1. alpha-Fe2O3 in R-3c, spins alternating (10-10) planes: PBEsol largest local spin magnetic moment μ_spin 3.318 μB, total energy with respect to the ferromagnetically initialised solution 82.17 meV per Fe atom; vs measured: Fe2O3 (α, corundum, R-3c): ordered moment = 5 μB (for Fe)
2. Pb2TiRuO6 in I4/m, +1.6% uniaxial strain along [001], other dimensions held: SevenNet-0 (machine-learned potential) E_strained − E_unstrained 2.417 meV per atom, uniaxial normal stress (compression negative) 3.760 GPa
3. AsCr2Cu2P in P4mm, tetragonal, strained +3.6% in shear between [110] and [001]: PBEsol net magnetization 0.0 μB per atom
4. Co8NbTa3 in P3m1, trigonal: PBEsol length of lattice vector a 4.695 Å, c-axis lattice parameter 7.656 Å, density 12.58 g/cm3, mean nearest-neighbour distance 2.471 Å
5. MnZn in Pm-3m, cubic: PBEsol atomic volume 13 A^3/atom; vs measured: volume = 14.47 Å³/atom (diffraction)
6. CSSc2 in R3m, rhombohedral, keeping the In2CS lattice: PET-MAD-S 1.6 (machine-learned potential) (remark: without LO-TO splitting) ω_max(Γ) 644 cm⁻¹
7. MoO6Te in Pmm2, orthorhombic: PBEsol (remark: doubtful: it includes the strain energy of another functional's geometry) formation enthalpy -1.4 eV per atom
8. strontium aluminum niobate in P4/mmm, tetragonal, -1% biaxial strain parallel to (100): rSCAN E_strained − E_unstrained 3.252 meV per atom, half-trace of the in-plane stress tensor (compression negative) -4.003 GPa
9. vanadium dioxide in I4/mmm, tetragonal, +0.5% biaxial strain parallel to (100): MACE-MPA-0 (machine-learned potential) atomic volume 24 A^3/atom; vs measured: unstrained VO2 (P21/c): volume = 9.79 Å³/atom (diffraction)
10. Al3AsSb2 in I-4m2, tetragonal: LDA (remark: without LO-TO splitting) ω_max(Γ) 354 cm⁻¹
11. ceria (CeO2): PBE (remark: without LO-TO splitting) ω_max(Γ) 419 cm⁻¹; vs measured: highest zone-centre phonon = 464 cm⁻¹ (cubic fluorite, ceramic, 300 K, Raman scattering)
12. BGaP4Y2 in Pm, monoclinic: optB88-vdW DOS near E_F (about ±0.2 eV) 0.136 states/eV per atom
13. AlInMgO4 in Imma, orthorhombic: r2SCAN length of lattice vector a 5.917 Å, b-axis lattice constant 6.127 Å, c-axis lattice parameter 8.596 Å, density 4.904 g/cm3, mean nearest-neighbour distance 1.973 Å, min. Al–1NN distance 1.912 Å
14. MgO2Zn in R-3m, rhombohedral, ε_[0001] = -2%, uniaxial: rigid-ion Morse (force field) E_strained − E_unstrained 3.259 meV per atom, uniaxial normal stress (compression negative) -5.552 GPa
15. Ag2Sc in I4/mmm, tetragonal, keeping the ScCu2 lattice: PBE DOS near E_F (about ±0.2 eV) 0.330 states/eV per atom, average electron speed at the Fermi level 5.606 10⁵ m/s, polarization-averaged intraband plasma energy 4.658 eV, intraband plasma energy for polarisation parallel to the basal plane 4.948 eV, Drude plasma energy ħω_p along the c axis 4.016 eV, ρ × λ (directional average) 14.77 10⁻¹⁶ Ω m²
16. CdO2Zn in R3m, rhombohedral: PBEsol (remark: without LO-TO splitting) ω_max(Γ) 556 cm⁻¹
17. CHfN4Ti4 in R3m, rhombohedral, -1.5% biaxial strain parallel to (0001): PET-OMat-S (machine-learned potential) atomic volume 10 A^3/atom
18. Li2Se2Ta in P-4m2, tetragonal: WC (remark: doubtful: the cell is unstable against strain in DFT) c11 -4.17 GPa, c12 95.79 GPa, c13 34.68 GPa, c33 50.32 GPa, c44 -21.67 GPa
19. Ba2TiPbO6 in P4/mmm: PW91 (remark: doubtful: the gap is so narrow that the bands may be crossed or inverted) computed direct band gap 0.251 eV
20. C2Ge2Si3Sn in Pm, monoclinic: SevenNet-0 (machine-learned potential) lowest zone-center optical phonon frequency (negative if imaginary) 75.75 cm⁻¹
21. Ca2MgO5Zn2 in R3m, rhombohedral: PBE formation enthalpy -2.1 eV per atom
22. AgCu2Sb in P3m1, trigonal, ε_[11-20] = -1.5%, uniaxial: PBE strain averaged over the two transverse directions 0.736 %
23. Li2O6SiW in P4/m, tetragonal: PBEsol (remark: doubtful) directional harmonic mean hole mass ⟨1/m_h*⟩⁻¹ 2.303 m₀
24. AsBaMg2P in P4mm, tetragonal: PBE CBM effective mass 0.35 m₀